Calculated properties

Q: What does PBE+D3(BJ) give for trigonal Ga$_{4}$SeS$_{3}$ (P3m1) (under biaxial strain of -2.4% in the (0001) plane, other dimensions fixed)?
A: The min. optical phonon freq. at Γ (imag. as negative) is 24.18 1/cm, the mean high-frequency relative permittivity is 7.008 and the polarization-averaged long-wavelength refractive index is 2.647.

Q: What does HSE06 give for a nanosheet of SnGeO$_{4}$ (+1.6% uniaxial strain along the shortest lattice vector)?
A: The computed E$_{gap}$ is 4.51 eV.

Measurements on Al0.4Ga0.6N (alloy, wurtzite, P63mc) find a band gap of 4.22 eV (film, 295 K, optical transmission).
Q: What does HSE06 give for rhombohedral Al$_{2}$Ga$_{3}$N$_{5}$ (R3m) (+1.5% (0001) biaxial strain)?
A: The computed minimum direct band gap is 3.510 eV.

Task: estimate the LDA result for monoclinic AlGa$_{2}$YN$_{4}$ (P2/m) (remark: without LO-TO splitting).
Answer: highest-frequency Γ mode without LO–TO splitting 711 1/cm

Task: estimate the SevenNet-0 (machine-learned potential) result for rutile HfO2 (P42/mnm).
Answer: total energy with respect to the Pca21 structure 1.20 meV/atom

Q: What does PET-OMAD-S (machine-learned potential) give for orthorhombic ZnMg$_{2}$O$_{3}$ (Immm) (-1.6% (010) biaxial strain)?
A: The elastic strain energy is 5.005 meV/atom and the average in-plane stress (σ$_{xx}$ + σ$_{yy}$)/2 (tensile > 0) is -5.441 GPa.

Q: What does SCAN give for trigonal PtSn$_{2}$Hf$_{2}$Te$_{10}$ (P3m1)?
A: The DOS near E$_{F}$ (about ±0.4 eV) is 0.335 states/eV per atom.

Q: What does PBE give for hcp tin (P6$_{3}$/mmc) (at a pressure of 1.5 GPa)?
A: The DOS near E$_{F}$ (about ±0.2 eV) is 0.514 states/eV per atom.

Q: What does PBEsol give for trigonal Ga$_{2}$InScO$_{6}$ (P3m1) (at a pressure of 6 GPa)?
A: The volume change is -3.103 %.

Q: What does optB88-vdW give for ZrPtS4 (P2/m)?
A: The orientationally averaged effective hole mass (harmonic average) is 0.610 mₑ.

Task: estimate the r2SCAN result for monoclinic SnTiSi$_{2}$O$_{8}$ (C2) (cell parameters taken from SnSi$_{2}$GeO$_{8}$).
Answer: average electron effective mass 0.83 mₑ

Task: estimate the SevenNet-l3i5 (machine-learned potential) result for trigonal GaIn$_{2}$PAs$_{2}$ (P3m1) (+3% [0001] uniaxial strain, lateral dimensions fixed) (remark: without LO-TO splitting).
Answer: highest-frequency Γ mode without LO–TO splitting 318 1/cm

Task: estimate the PBE result for monoclinic lutetium tantalate (LuTaO$_{4}$) (P2/c) (remark: doubtful).
Answer: orientationally averaged effective hole mass (harmonic average) 2.124 mₑ

As measured, SbTaO4 (Pna21) has a band gap of 3.7 eV (powder, diffuse reflectance).
Q: What does HSE03 give for SbTaO4 (Cmmm)?
A: The computed minimum direct band gap is 1.615 eV.

Task: estimate the PET-MAD-S 1.6 (machine-learned potential) result for monoclinic Co$_{3}$IrRu$_{2}$Ta$_{2}$ (C2/m) (-0.75% (001) biaxial strain).
Answer: elastic strain energy 2.685 meV/atom and average in-plane stress (σ$_{xx}$ + σ$_{yy}$)/2 (tensile > 0) -4.351 GPa

Task: estimate the PBE result for rhombohedral Al$_{2}$PAs (R3m) (cell parameters taken from Ga$_{2}$PAs) (remark: without LO-TO splitting).
Answer: highest-frequency Γ mode without LO–TO splitting 406 1/cm

Measurements on Bi2O2Se (I4/mmm) find an electron mass of 0.17 m_e (tetragonal anti-ThCr2Si2 type, single crystal, in the basal plane, Shubnikov-de Haas).
Q: What does PBE give for tetragonal bismuth oxyselenide (Bi$_{2}$O$_{2}$Se) (I4/mmm)?
A: The average electron effective mass is 0.16 mₑ.

Task: estimate the rev-vdW-DF2 result for orthorhombic ScHO$_{2}$ (Cmc2$_{1}$) (at a pressure of 6 GPa) (remark: without LO-TO splitting).
Answer: highest-frequency Γ mode without LO–TO splitting 2813 1/cm

Q: What does PBEsol give for cubic Mn$_{4}$Te$_{3}$Se (Pm$\bar{3}$m) (remark: not the ground state)?
A: The DOS near E$_{F}$ (about ±0.2 eV) is 0.688 states/eV per atom, the electron spin polarization in an energy window around E$_{F}$ is -37.36 % and the maximum spin magnetic moment on a single atom is 3.938 μB.

Task: estimate the PBE result for monoclinic Al$_{2}$Sc$_{3}$YN$_{6}$ (Cm).
Answer: enthalpy of formation -1.49 eV/atom

Q: What does r2SCAN give for a nanosheet of MoTaSeTe$_{3}$ (uniaxially strained in-plane by +1%, normal to a shortest lattice vector)?
A: The in-plane lateral strain is -0.103 %.

Task: estimate the PBEsol result for cubic AlNb$_{4}$Te$_{8}$ (F$\bar{4}$3m) (-3% (111) biaxial strain).
Answer: DOS near E$_{F}$ (about ±0.4 eV) 0.477 states/eV per atom, elastic strain energy 12.95 meV/atom and average in-plane stress (σ$_{xx}$ + σ$_{yy}$)/2 (tensile > 0) -3.368 GPa

Q: What does revTPSS give for hexagonal Sn$_{2}$Mn$_{3}$Ta$_{3}$ (P$\bar{6}$m2)?
A: The net magnetic moment μ is 0.67 μB per atom.

As measured, unstrained BiSCl (Pnma) has a volume of 25.79 Å³/atom (diffraction).
Task: estimate the LDA result for demicheleite-(Cl) (bismuth sulfide chloride) (under uniaxial strain of -1.5% in the [010] direction).
Answer: volume per atom 23.6 Å³ per atom